Calculated properties

AM05+U gives monoclinic double perovskite Sr₂CrSbO₆ (C2/m) (parallel (FM) spin order) a total magnetic moment per atom of 0.3 μ_B/atom.
HSEsol gives LuCr₂AlO₆ (R3) (at the lattice parameters of ScCr₂AlO₆) a total magnetic moment per atom of 0.6 μ_B/atom.
PBEsol+SOC gives Co₂AuSn (P4/mmm) (ε_biax = +1% in the (100) plane) a total magnetic moment per atom of 0.3 μ_B/atom.
GAM predicts that Co₄FePtNi₁₂ (P1̄) has a total magnetic moment per atom of 1.0 μ_B/atom.
HSEsol predicts that U₂Co₃Si (P6₃/mmc) has a total magnetic moment per atom of 0.3 μ_B/atom.
HSE06 gives CoNi (P4/nmm) a total magnetic moment per atom of 1.3 μ_B/atom. In experiments on CoNi (alloy, Fm-3m), the saturation moment per atom is 1.235 μB (magnetic induction).
HSEsol gives LaCoNb₂O₇Br (P4/mmm) ((001) in-plane biaxial strain of +1.5%, no out-of-plane cell relaxation) a total magnetic moment per atom of 0.2 μ_B/atom.
GAM gives Mg2NiGaO6 (R3) (+1% biaxial strain in the (0001) plane) a total magnetic moment per atom of 0.1 μ_B/atom.
PBEsol gives Ti2Co4InAl (P4/mmm) a total magnetic moment per atom of 0.2 μ_B/atom.
PBEsol predicts that FeTa₂Ga₂ (P4/mbm) has a total magnetic moment per atom of 0.3 μ_B/atom.
HSE06 gives KCdCrBr₆ (P312) (ε_biax = -1% in the (0001) plane) a total magnetic moment per atom of 0.3 μ_B/atom.
LDA gives Be₅Fe (F4̄3m) (in the ferromagnetic phase) a total magnetic moment per atom of 0.2 μ_B/atom.
PBEsol predicts that Cs2CrClBr5 (I4mm) has a total magnetic moment per atom of 0.2 μ_B/atom.
PBEsol gives CsFeI₂Br (C2/m) (two-up, one-down spin sequence) a total magnetic moment per atom of 0.3 μ_B/atom.
PBEsol gives PuCl₃ (P6₃/m) a total magnetic moment per atom of 1.2 μ_B/atom.
PBEsol gives KPrS₂ (R3̄m) (ε_biax = -1.6% in the (0001) plane) a total magnetic moment per atom of 0.5 μ_B/atom.
HSEsol gives Co₂Pt₂Cu₃ (C2/m) a total magnetic moment per atom of 0.7 μ_B/atom.
WC gives CrMnRh4Al2 (P4/mmm) a total magnetic moment per atom of 0.9 μ_B/atom.
LDA predicts that RuCo₄Ni₅ (P3m1) has a total magnetic moment per atom of 0.9 μ_B/atom.
PBEsol predicts that Rh₃Ni (P6₃/mmc) (8 GPa) has a total magnetic moment per atom of 0.6 μ_B/atom.
LAK predicts that HgMn2Zn2STe4 (P1) has a total magnetic moment per atom of 1.0 μ_B/atom.
r²SCAN gives NaGdO2 (R-3m) a total magnetic moment per atom of 1.8 μ_B/atom.
HSE06+D3(BJ) gives MoF₅ (C2/m) a total magnetic moment per atom of 0.2 μ_B/atom.
PBEsol gives CaCrCoC₂ (I4̄m2) a total magnetic moment per atom of 0.1 μ_B/atom.